| compound | space group | system | measured | theory | remark | result |
|---|---|---|---|---|---|---|
| Ca2AlTaO6 | P4/mmm | - | - | MACE-MPA-0 (machine-learned potential) | - | average volume per atom 11.9 Å³ per atom |
| Hf2SiN4 | Fd-3m | on the lattice of Ge2SiN4 | - | r2SCAN meta-GGA | - | average distance from each atom to its closest neighbor 1.787 Å; average of the 6 shortest interatomic distances from the Hf site 2.053 Å |
| tetragonal BaSrHf2O6 | No. 123 | - | - | GGA-PBE | - | calculated band-gap energy 3.64 eV |
| antiperovskite Sc3AlC | - | - | - | GGA-PBEsol | - | average volume per atom 17.8 Å³ per atom |
| Li2CuS2 | P-4m2 | P-4m2 order with 67% unlike pairs | - | PBE+D3(BJ) | - | average DOS within approximately ±0.4 eV of the Fermi level 0.545 states/eV per atom |
| Al2ZnO4 spinel | - | - | density 4.62 g/cm³ (gahnite, 298 K, specific gravity), a = 8.08 Å (spinel) | GGA-PBE | - | crystal density 4.454 g/cm³; average distance from each atom to its closest neighbor 1.939 Å; unit-cell parameter a 8.177 Å; average of the 6 shortest interatomic distances from the Al site 1.933 Å |
| orthorhombic Na2GeO2 | No. 19 | - | - | HSE06@PBE | - | calculated direct band gap 3.679 eV |
| rhombohedral AuInSTe | No. 160 | - | - | PBE+D3(BJ) | - | average DOS within approximately ±0.2 eV of the Fermi level 0.075 states/eV per atom |
| tetragonal Ba2TaSnO6 | No. 123 | -1.2% biaxial strain parallel to (100) | - | GGA-PBE | doubtful | average DOS within approximately ±0.2 eV of the Fermi level 0.112 states/eV per atom |
| hexagonal LuInO3 | No. 194 | - | - | SevenNet-0 (machine-learned potential) | - | average volume per atom 14.1 Å³ per atom |
| CdHgSSe | P3m1 | -2% biaxial strain in the (0001) plane | - | GGA-PBEsol | - | lowest zone-centre optic mode frequency (negative when imaginary) 26.95 cm-1 |
| rhombohedral MgPdO2 | No. 166 | lattice fixed to that of MgNiO2 | - | GGA-PBEsol | - | average distance from each atom to its closest neighbor 2.044 Å; average of the 6 shortest interatomic distances from the Pd site 2.186 Å |
| rhombohedral Li2TaNbS6 | No. 148 | -0.5% uniaxial deformation along [0001] | - | GGA-PBE | - | average DOS within approximately ±0.2 eV of the Fermi level 0.049 states/eV per atom |
| orthorhombic silver copper sulfide | No. 62 | +1.5% uniaxial deformation along [010] | unstrained AgCuS (Pmc21): volume 17.63 Å³/atom (120 K, diffraction) | GGA-PBE | - | average volume per atom 18.7 Å³ per atom |
| tetragonal LaBiAl2O6 | No. 125 | - | - | r2SCAN+rVV10 | - | directionally averaged hole effective mass (harmonic mean) 1.048 mₑ |
| hexagonal scandium mononitride | No. 186 | lattice fixed to that of InN | - | SevenNet-l3i5 (machine-learned potential) | - | polycrystalline shear modulus in the Voigt-Reuss-Hill approximation 44.15 GPa; E_Hill 114.7 GPa; c11 159.8 GPa; c12 70.66 GPa; c13 68.47 GPa; c33 125.8 GPa |